DFT results

| Crystal | Symmetry | Case | observed | Theory | Calculated band gap [eV] |
|---|---|---|---|---|---|
| rock-salt LiF | - | [001] axis strained uniaxially by -0.8% | unstrained LiF (rock-salt, Fm-3m): band gap 14.0 eV (approximate) | GW (G0W0 from LDA) | 14.10 |
| tetragonal GePbCSn | P-4m2 | (001)-plane biaxial strain: -1.6% | - | DFT (LDA) | 0.00 |
| half-Heusler CuMgSb | - | - | - | PBE+D3 | 0.00 |
| TaP2VO10 | Amm2 | - | - | DFT (r2SCAN) | 2.20 |
| orthorhombic Li2GeO3 | Cmc21 | - | optical gap 6.0 eV | HSE06@PBE | 5.57 |
| cubic Mg4N | Pm-3m | - | - | DFT (r2SCAN) | 0.00 |
| wurtzite CdS | - | (0001)-plane biaxial strain: -1.2% | unstrained CdS (P63mc): band gap 2.42 eV (bulk) | PBE0@PBE | 2.81 |
| LiAg | P3m1 | +3% uniaxial strain along [11-20] | - | WC | 0.00 |
| Li3AgCl3Br | I4mm | -1% uniaxial strain along [110] | - | PBE+D3(BJ) | 2.41 |
| GeSi6C7 | R3m | +0.5% uniaxial strain along [11-20] | - | GFN1-xTB (tight binding) | 2.22 |
| Al4GaP4Sb | Cm | - | - | DFT (PBEsol) | 0.59 |
| cubic ordered Sn0.375Si0.125Ge0.5 | P-43m | (001)-plane biaxial strain: +1.6% | - | DFT (PBE) | 0.00 |